Cs2S (Fm-3m) by PET-OMat-S (machine-learned potential) => mean atomic volume 46.5 Å³/atom; vs lab value: Cs2S (Pnma): volume = 39.93 Å³/atom (diffraction)
Sr2ZrTiO6 (Pmm2) by r²SCAN => mean atomic volume 13.3 Å³/atom
GeSi2 (P-3m1), -3.6% biaxial strain parallel to (0001) by GFN1-xTB (tight binding) => ΔE vs. the undeformed cell 34.27 meV/atom, mean biaxial stress (tension positive) -6.954 GPa
Pb3Ti2SnO9 (P4/mmm), at 6 GPa by r²SCAN => cell length a 3.955 Å, c-axis length 11.81 Å, mass per unit volume 8.808 g/cm3, nearest-neighbor distance averaged over all atoms 2.113 Å, shortest Pb–neighbor distance in the first coordination shell 2.751 Å, distance from lead to the furthest atom in its first coordination sphere 2.858 Å
ordered Cd0.5Zn0.5GeO3 (R3) by SevenNet-l3i5 (machine-learned potential) (remark: without LO-TO splitting) => highest Γ-point phonon frequency 648 1/cm
Ru3Pt (Imm2) by SCAN => calculated band gap E_g 0.00 eV
LiPt6Mg (P4/mmm), fixed LiPt6Zn cell by r²SCAN => calculated band gap E_g 0.00 eV
β-CsCl by r²SCAN => calculated minimum direct band gap 5.497 eV; vs lab value: CsCl (Pm-3m): band gap = 8.4 eV (approximate, exciton absorption not clearly separated, optical absorption)
RhNiAl2 (P4/mmm), at 6 GPa by r²SCAN => N(E) within ~0.2 eV of E_F 0.391 states/eV per atom, average Fermi velocity 4.991 10⁵ m/s
HgZn2Sn3P6 (P-4m2) by PW91 => formation enthalpy -0.12 eV/atom
CaH2 (Pnma), fixed SrH2 cell by GGA-PBEsol (remark: without LO-TO splitting) => highest Γ-point phonon frequency 931 1/cm
SrLaInO4 (I4mm) by r2SCAN+rVV10 (remark: doubtful: it includes the strain energy of another functional's geometry) => formation enthalpy -2.87 eV/atom
Au (Fm-3m) by GGA-PBE => compression modulus 140 GPa; vs lab value: bulk modulus = 173 GPa (fcc)
vacancy-ordered double perovskite Cs2SnCl6 (Fm-3m), on the lattice of Tl2SnCl6 by r2SCAN0 => calculated band gap E_g 4.79 eV; vs lab value: unstrained Cs2SnCl6 (Fm-3m): optical gap = 4.89 eV (powder, diffuse reflectance)
cubic AlSb, +2% biaxial strain parallel to (001) by PET-MAD-S 1.6 (machine-learned potential) => mean atomic volume 30.1 Å³/atom; vs lab value: unstrained AlSb (F-43m): volume = 28.86 Å³/atom (diffraction)
InB5As6 (Amm2), at 1.5 GPa by GFN1-xTB (tight binding) (remark: doubtful: it relaxed to a cell whose proportions differ from the given one's by over 8%) => N(E) within ~0.4 eV of E_F 0.134 states/eV per atom
ordered W0.5Mo0.5S2, atomically thin sheet by GGA-PBE => conduction band minimum below the vacuum level 4.14 eV
La2ScAlO6 (P4/mmm), at 2 GPa by GGA-PBEsol => calculated minimum direct band gap 2.756 eV
TiWO5 (C2) by r²SCAN => average distance from the Ti site to its 6 nearest neighbors 1.981 Å
MgCdAlGa3S8 (R3m) by LDA => mean atomic volume 19.1 Å³/atom
Fe3Ni2 (P4/mmm), -2.4% biaxial strain in the (001) plane by GGA-PBE => mean atomic volume 11.1 Å³/atom
HfTi2NiSi4 (Pm), at 20 GPa by WC => calculated band gap E_g 0.00 eV
Cd2AgIn (F-43m) by PET-OMat-S (machine-learned potential) => mean atomic volume 22.4 Å³/atom
LiScCoH5 (P4/nmm), +3% biaxial strain parallel to (001) by HSE (remark: doubtful: the step to a band edge, which was taken from another method's bands, may not hold here) => calculated minimum direct band gap 1.207 eV